Computed values

## ScVO4 (space group Cmcm)
HISS+SOC results
calculated Eg (direct): 5.391 eV
lab value: ScVO4 (I41/amd): optical gap = 3.49 eV (77 K, lowest band of the luminescence excitation spectrum)

## hexagonal Ca3SeC3 (space group P-6m2), -1.5% strain applied along the [0001] axis
r²SCAN results
lowest zone-center optical phonon frequency (negative if imaginary): 88.37 cm^-1